Calculated properties

trigonal TiSiC$_{2}$ (P3m1, trigonal) | MACE-MPA-0+D3(BJ) (machine-learned potential) | C$_{44}$ 45.06 GPa | Poisson's ratio (Hill) 0.332 | longitudinal sound speed in the polycrystalline material 8.765 km s⁻¹ | isotropic aggregate V$_{S}$ 4.400 km s⁻¹ | θ$_{D}$ from elastic constants 648.1 K
trigonal InGaAlAs$_{3}$ (P3m1, trigonal) | r2SCAN meta-GGA | G$_{Hill}$ 38.76 GPa | Young's modulus (Voigt–Reuss–Hill average) 97.47 GPa | C$_{11}$ 123.6 GPa | C$_{12}$ 40.54 GPa | C$_{13}$ 34.01 GPa
tetragonal lanthanum aluminium oxide (LaAlO$_{3}$) (I4/mcm, tetragonal) | HSEsol | calculated smallest direct gap 4.991 eV [experiment: LaAlO3 (R-3c): band gap 5.6 eV (single crystal, optical measurement)]
monoclinic HfTiTe$_{4}$ (Pc, monoclinic) | DFT-LDA | calculated band gap E$_{g}$ 0.00 eV
tetragonal Zr$_{3}$HfO$_{8}$ (P-4m2, tetragonal), +1.5% isotropic strain within the (001) plane | GW (G₀W₀@PBE) | calculated smallest direct gap 5.449 eV
WMoS4, sheet, +1.5% biaxial strain in its plane | DFT (PBEsol) | mean nearest-neighbour (NN) spacing 2.403 angstrom | thickness t measured between outermost atomic centres 3.094 angstrom | min. Mo–1NN distance 2.404 angstrom | first-shell Mo bond distance (max.) 2.410 angstrom
Hf2SSe3 (P3m1) | rev-vdW-DF2 | CBM effective mass 0.49 m0
tetragonal TaO$_{2}$H (P4/mmm, tetragonal) | DFT (PBEsol) | cell volume per atom 14.0 A^3/atom
Ca4As2S (P3m1) | SevenNet-0 (machine-learned potential) | cell volume per atom 36.7 A^3/atom
rhombohedral Pd$_{4}$Ni$_{3}$ (R-3m, rhombohedral), +2% isotropic strain within the (0001) plane | DFT (PBEsol) | density of states within about 0.2 eV of the Fermi energy 1.611 states/eV per atom | spin polarization near E$_{F}$ -69.79 % | max. atomic spin moment m$_{s}$ 0.928 Bohr magnetons | energy relative to the unstrained structure 11.24 meV/atom | direction-averaged in-plane stress σ$_{ip}$ (positive for tension) 6.631 GPa
trigonal CaZn$_{2}$N$_{2}$ (P-3m1, trigonal), in the SrZn$_{2}$N$_{2}$ lattice | HSE06+D3(BJ) | calculated smallest direct gap 1.254 eV [experiment: unstrained CaZn2N2 (trigonal P-3m1): band gap 1.8 eV (powder, 300 K, diffuse reflectance)]
trigonal WMoN$_{2}$ (P-3m1, trigonal) | DFT (PBE) | a-axis length 2.857 angstrom | cell parameter along the c axis 5.751 angstrom | mass density 12.57 g/cc | mean nearest-neighbour (NN) spacing 2.185 angstrom | min. Mo–1NN distance 2.194 angstrom | first-shell Mo bond distance (max.) 2.194 angstrom
orthorhombic Na$_{2}$CoSi$_{2}$O$_{6}$ (Fdd2, orthorhombic) | PBE+U | a-axis length 7.241 angstrom | b-axis lattice constant 21.71 angstrom | cell parameter along the c axis 7.509 angstrom
orthorhombic GeSnO$_{3}$ (Amm2, orthorhombic) | optB88-vdW | CBM effective mass 0.39 m0
gallium mononitride (GaN), +4.5% isotropic strain within the (0001) plane | GFN1-xTB (tight binding) | energy relative to the unstrained structure 31.77 meV/atom | direction-averaged in-plane stress σ$_{ip}$ (positive for tension) 8.030 GPa
Na2PtO2 (Immm), -2.4% biaxial strain in the (001) plane | DFT (PBE) (remark: without LO-TO splitting) | highest-frequency Γ mode without LO–TO splitting 535 cm-1